DFT results

monoclinic Ti2PtPdSi4 (Pm), pressure: 5 GPa | r²SCAN | volume 14 Å³ per atom
rhombohedral CrZrCN (R3m) | r2SCAN+rVV10 (remark: not the ground state) | volume 11 Å³ per atom
hexagonal WMo3Se8 (P-6m2) | rev-vdW-DF2 | volume 21 Å³ per atom
LaFe4P12 (Im-3), +1% biaxial strain in the (001) plane | MS2 | volume 14 Å³ per atom [expt.: unstrained LaFe4P12 (Im-3): volume 14.13 Å³/atom (diffraction)]
Pb3Nb2SnO9 (P4mm) | PBEsol | volume 14 Å³ per atom
Al4PAs3 (Pmm2) | LDA | volume 22 Å³ per atom
rhombohedral magnesium germanium nitride (MgGeN2) (R3m) | BLYP | volume 13 Å³ per atom
Al5P4As (I-4), -2.4% uniaxial strain along [001] | PBE+D3(BJ) | volume 21 Å³ per atom